Simulation summary

Experimentally, SiO2 (P3221) has a formation enthalpy of -3.146 eV/atom (298.15 K, CODATA key value). Calculations on α-quartz SiO2 (space group P3221) with PBEsol (remark: doubtful: it includes the strain energy of another functional's geometry) yield an E_form of -2.76 eV/atom. With PET-OMat-S (machine-learned potential), we obtain for Zr3S2Se2Te2 (space group C2, no. 5) (remark: doubtful: it includes the strain energy of another functional's geometry) an E_form of -1.26 eV/atom. With SevenNet-0 (machine-learned potential), we obtain for Pb3Pt2FeTh3 (space group P-6, no. 174) an E_form of -0.53 eV/atom. With PBE, we obtain for Zr2HfN3 (space group Immm, no. 71) an E_form of -1.77 eV/atom. With PBE, we obtain for VTiO4 (space group Pc, no. 7) an E_form of -2.66 eV/atom. With PET-OMAD-S (machine-learned potential), we obtain for GaIn5P6 (space group P31m, no. 157) an E_form of -0.23 eV/atom. With optB88-vdW, we obtain for Ag2Sc (space group I4/mmm, no. 139) an E_form of -0.35 eV/atom. With LDA, we obtain for Al4Ga2InScO12 (space group P1, no. 1) (remark: doubtful: it includes the strain energy of another functional's geometry) an E_form of -2.92 eV/atom. Calculations on Sn2Au4K (space group I4/mcm, no. 140) with r2SCAN (remark: doubtful: it includes the strain energy of another functional's geometry) yield an E_form of -0.24 eV/atom. Calculations on AgAu5 (space group C2/m, no. 12) with MACE-MPA-0 (machine-learned potential) yield an E_form of -0.02 eV/atom. Calculations on BaSr2Ca15 (space group C2/m) with MACE-MPA-0 (machine-learned potential) yield an E_form of 0.01 eV/atom. Calculations on VLi6Br7Cl (space group I4mm, no. 107) with PBEsol (remark: doubtful: it includes the strain energy of another functional's geometry) yield an E_form of -1.56 eV/atom. Calculations on InAlSc2N4 (space group Pmm2, no. 25) with MACE-MPA-0+D3(BJ) (machine-learned potential) yield an E_form of -1.29 eV/atom. Experimentally, NaBr (Fm-3m) has a formation enthalpy of -361 kJ/mol (compiled standard enthalpy). Calculations on rock-salt sodium bromide with SCAN (remark: doubtful: it includes the strain energy of another functional's geometry) yield an E_form of -1.89 eV/atom. Calculations on Lu2Pt2BiSb (space group R3m) with PET-OMAD-S (machine-learned potential) yield an E_form of -1.06 eV/atom. With MACE-MPA-0 (machine-learned potential), we obtain for NbBaO3 (space group P6_3/mmc, no. 194) an E_form of -2.88 eV/atom.